First-principles data

When cubic boron monoarsenide [F$\bar{4}$3m] is calculated with GGA-PBE, the zone-center TO phonon frequency is 678 cm-1. Measurements on BAs (F-43m) find a zone-centre TO phonon of 695 cm⁻¹ (zinc blende, Raman scattering).

We ran rev-vdW-DF2 on cubic Cs$_2$KMnF$_6$ and found that its lattice constant a is 9.044 Å. Experimentally, it has a = 9.067 Å (single crystal, single-crystal X-ray diffraction).

When wurtzite copper(I) hydride is calculated with MS2, the volume is 7.8 Å3/atom. Experimentally, CuH (P63mc) has a volume of 8.36 Å³/atom (diffraction).

We ran optB86b-vdW on rock-salt titanium mononitride (remark: the same as without the splitting, since it is a metal in optB86b-vdW) and found that its highest zone-center phonon frequency with LO-TO splitting is 528 cm-1.

When delafossite silver indium oxide [R$\bar{3}$m] (structure from r2SCAN relaxation) is calculated with G0W0 and the Wannier-Mott model, for the lowest exciton, which may be dark or indirect (remark: estimated for the indirect exciton, with the direct one at 2.59 eV, and with the binding by the Wannier–Mott model), the calculated optical gap E$_{opt}$ is 1.70 eV. Experiment gives it an optical gap of 1.9 eV (optical onset).

We ran HSEsol on AlO(OH) [Pmn21] and found that its polycrystalline shear modulus G is 156 GPa, its orientation-averaged Young's modulus is 366 GPa, its isotropic transverse contraction ratio is 0.175, its elastic stiffness constant C$_{11}$ is 449 GPa, its elastic stiffness constant C$_{12}$ is 80.6 GPa and its elastic stiffness constant C$_{13}$ is 105 GPa. Measurements on it find a shear modulus of 145.2 GPa (single crystal, Brillouin scattering).

When monoclinic InSb$_2$Se$_4$Br [C2/m] is calculated with revPBE (remark: it relaxed far from the starting structure), the lattice constant a is 26.631 Å, the unit cell dimension b is 4.090 Å, the lattice constant c is 18.603 Å and the beta is 137.09 °. In the lab, it shows a = 20.772, b = 4.002, c = 11.939 Å (293 K, X-ray diffraction, on the paper's own axes).

When L12 HfRh$_3$ is calculated with r²SCAN, corrected for spin-orbit coupling, the formation energy per atom is -0.78 eV/atom.

When Co3O4 [Fd-3m] is calculated with revPBE, the formation energy per atom is -0.88 eV/atom. As measured, it has a formation enthalpy of -905.6 kJ/mol (298 K).

When garnet-type Co$_3$Al$_2$Si$_3$O$_{12}$ is calculated with revPBE+D3 (remark: D3 may have made this false), the calculated bandgap energy is 1.19 eV.

We ran HSE on Yb2CdS4 [Fd-3m] (on the r2SCAN structure) and found that its calculated bandgap energy is 2.12 eV. When it is measured, the band gap is 2.5 eV (spinel).

We ran QSGW with the vertex on orthorhombic caesium triborate (CsB$_3$O$_5$) [P2$_1$2$_1$2$_1$] (structure from r2SCAN relaxation) and found that its calculated direct gap E$_g$^dir is 10.33 eV. Measurements on CsB3O5 (P212121) find an optical gap of 7.42 eV (absorption edge).